We ran N12 on monoclinic Zn2WO4 in C2/c and found that its computed smallest direct gap is 1.356 eV.
We ran LAK on tetragonal WO3 in P-42_1m (-1.6% uniaxial deformation along [001]) and found that its computed smallest direct gap is 1.969 eV. In the lab, unstrained WO3 (P21/c) shows a smallest direct gap of 3.5 eV (direct optical gap, photoelectrochemical).
We ran hybrid DFT (HSE06) on Pb4ZnS2Se3 in R-3m and found that its computed smallest direct gap is 0.709 eV and its hole mass (harmonic mean over directions) is 0.150 m_e.
When triclinic C9H5N in P-1 (under an applied pressure of 1 GPa) is calculated with r²SCAN+D3(BJ), the computed smallest direct gap is 3.097 eV.
We ran hybrid DFT (HSE06) on triclinic CsRbSb2O5 in P1 and found that its computed smallest direct gap is 4.719 eV.
We ran PBEsol0 on rhombohedral Hf3Se5Te in R3 and found that its computed smallest direct gap is 2.345 eV.
We ran hybrid DFT (HSE06) on orthorhombic Ca3ScNSb2 in Immm (+1% uniaxial deformation along [010]) and found that its computed smallest direct gap is 0.743 eV, its energy relative to the unstrained cell is 0.723 meV/atom and its uniaxial stress, positive in tension is 1.240 GPa.
When half-Heusler HfPtPb in F-43m is calculated with hybrid DFT (HSE06) (remark: doubtful: two programs disagree under PBEsol), the computed smallest direct gap is 1.605 eV.
When GeH3BCl5NSi in P21/m (at 1 GPa) is calculated with GW (G₀W₀@r²SCAN), the computed smallest direct gap is 7.835 eV.
We ran DFT (r2SCAN) on tetragonal BeGa2Te4 in I-4 (+2% (001) biaxial strain) and found that its computed smallest direct gap is 1.396 eV.
We ran DFT (r2SCAN) on monoclinic BaIn2O4 in P2_1/m and found that its computed smallest direct gap is 2.876 eV. Experiment gives BaIn2O4 (monoclinic, P21/c) a band gap of 2.8 eV (powder, diffuse reflectance).
When SnSiO4 in P312 (+3% biaxial strain in the (0001) plane, other dimensions held) is calculated with PBEsol0, the computed smallest direct gap is 4.466 eV.